crystal; space group; case; theory; remark; result; experiment
LaPbAlTiO6; P42/mmc; -; HSE06; -; calculated electronic band gap 3.42 eV; -
GeSiO4; C2221; +1.2% shear strain between [010] and [100]; HSE06@PBE; -; calculated electronic band gap 5.94 eV; -
tetragonal AlBP2; #115; -; PBEsol; -; "a 3.472 Å; unit cell dimension c 5.221 Å; density ρ 2.631 g/cc; mean distance to the closest neighbouring atom 2.112 Å; smallest first-neighbour distance of aluminum 2.315 Å; maximum first-shell bond length around aluminum 2.315 Å"; -
BaSrNb2O6; P4/mmm; on the lattice of BaSrRu2O6; PBE; -; calculated electronic band gap 0.00 eV; -
trigonal CdMg3S3Se3Zn2; #157; uniaxially strained by +2.4% along [0001], zero transverse strain; HSE06@PBE; -; calculated electronic band gap 2.67 eV; -
monoclinic Bi4LaLi6Y; #10; -; AM05; doubtful: it includes the strain energy of another functional's geometry; heat of formation -0.71 eV atom⁻¹; -
monoclinic Pb10S9Se; #12; ε_[001] = +1.5%, uniaxial; PBEsol; -; cell volume per atom 26.1 Å^3/atom; -
Au3In4Sn2; P-3m1; P-3m1 order with 33% unlike pairs; r²SCAN; -; "density ρ 9.814 g/cc; mean distance to the closest neighbouring atom 2.857 Å; a 4.653 Å; unit cell dimension c 11.62 Å"; -
monoclinic MoSTe; #8; ε_[001] = +1.5%, uniaxial; LDA; -; "energy relative to the unstrained structure 2.055 meV/atom; uniaxial stress (tension positive) 2.042 GPa"; -
monoclinic InN3Sc2; #12; -; PET-MAD-S 1.6 (machine-learned potential); -; heat of formation -1.45 eV atom⁻¹; -
rhombohedral CrNSiTi; #160; -; MACE-MPA-0 (machine-learned potential); -; "elastic stiffness coefficient c44 58.75 GPa; Poisson's ratio (Voigt–Reuss–Hill average) 0.299; polycrystalline longitudinal sound velocity 6.683 km s⁻¹; transverse elastic wave velocity in the polycrystal 3.580 km s⁻¹; Debye temperature from elastic constants 528.8 K"; -
CrVO3; R32; +1% biaxial strain in the (0001) plane; MACE-MPA-0 (machine-learned potential); -; cell volume per atom 10.6 Å^3/atom; -
trigonal CNTa4; #149; -0.8% biaxial strain parallel to (11-20); PBEsol; -; "a 5.293 Å; unit cell dimension c 9.746 Å; density ρ 15.68 g/cc; mean distance to the closest neighbouring atom 2.145 Å; smallest first-neighbour distance of tantalum 2.143 Å; maximum first-shell bond length around tantalum 2.168 Å"; -
monoclinic Mg3O8Zn5; #6; Pm chemical order, 54% hetero-pairs; LDA; -; cell volume per atom 11.5 Å^3/atom; -
orthorhombic N5Nb2Ta3; #38; +1% biaxial strain parallel to (001); PET-OMAD-S (machine-learned potential); -; cell volume per atom 10.8 Å^3/atom; -
Zn4Se3Te; P3m1; -; Stillinger-Weber (force field); -; "elastic stiffness coefficient c44 24.74 GPa; Poisson's ratio (Voigt–Reuss–Hill average) 0.316; polycrystalline longitudinal sound velocity 4.704 km s⁻¹; transverse elastic wave velocity in the polycrystal 2.442 km s⁻¹; Debye temperature from elastic constants 281.0 K"; -
trigonal Hg3STe2; #156; -; PET-OMAD-S (machine-learned potential); -; softest optical mode frequency at q = 0 (negative if unstable) 13.46 cm-1; -
Cs2RbFeF5; P4/mbm; -; r²SCAN; -; magnetic moment per atom 0.45 μB/atom; -
tetragonal Ag2BiPSr; #107; -; r²SCAN; -; cell volume per atom 24.3 Å^3/atom; -
ScCrH2; Pmmm; -; r²SCAN; -; calculated electronic band gap 0.00 eV; -
tetragonal Fe2NiRu; #123; -; PBEsol; -; softest optical mode frequency at q = 0 (negative if unstable) 173.2 cm-1; -
orthorhombic BST50 (BaSrTi2O6); #38; +2.4% biaxial strain parallel to (001); SevenNet-l3i5+D3(BJ) (machine-learned potential); -; "energy relative to the unstrained structure 13.96 meV/atom; direction-averaged in-plane stress σip (positive for tension) 7.120 GPa"; -
PbSnO2; P4mm; -; LDA; -; softest optical mode frequency at q = 0 (negative if unstable) 101.8 cm-1; -
BaSc2HfO6; P4/mmm; -; CHGNet 0.3.0 (machine-learned potential); -; cell volume per atom 13.0 Å^3/atom; -
monoclinic N5Sc4Y; #12; -; PET-OMat-S (machine-learned potential); -; "polycrystalline shear modulus in the Voigt-Reuss-Hill approximation 139.1 GPa; Young's modulus (Voigt–Reuss–Hill average) 332.4 GPa; Poisson's ratio (Voigt–Reuss–Hill average) 0.195; polycrystalline longitudinal sound velocity 8.921 km s⁻¹; transverse elastic wave velocity in the polycrystal 5.489 km s⁻¹; Debye temperature from elastic constants 783.6 K"; -
wurtzite InP; P63mc; -; MACE-MPA-0 (machine-learned potential); -; softest optical mode frequency at q = 0 (negative if unstable) 59.35 cm-1; -
tetragonal HfMnP; #129; -; PBE; -; magnetic moment per atom 0.58 μB/atom; HfMnP (orthorhombic TiNiSi-type, Pnma): saturation moment per atom 0.6667 μB (2 K, magnetometry)
hexagonal MoN2Nb; #187; -; SevenNet-0 (machine-learned potential); -; "polycrystalline shear modulus in the Voigt-Reuss-Hill approximation 70.48 GPa; Young's modulus (Voigt–Reuss–Hill average) 196.4 GPa; elastic stiffness coefficient c11 374.7 GPa; elastic stiffness coefficient c12 257.4 GPa; elastic stiffness coefficient c13 235.3 GPa; elastic stiffness coefficient c33 592.9 GPa"; -
GeSi2O6; C2; +0.8% biaxial strain in the (001) plane; PBE; -; effective mass of electrons 0.54 m₀; -
monoclinic silicon dioxide (SiO2); #9; ε_[010] = -2.4%, uniaxial; PBEsol; -; cell volume per atom 15.1 Å^3/atom; unstrained SiO2 (Cc): volume 14.74 Å³/atom (diffraction)
orthorhombic Mo5W3; #35; ε_[100] = +1.2%, uniaxial; WC; -; D(E) averaged from about 0.2 eV below to about 0.2 eV above EF 0.606 states/eV per atom; -
Co2PtNiGe8; C2/m; -; r²SCAN; -; heat of formation -0.13 eV atom⁻¹; -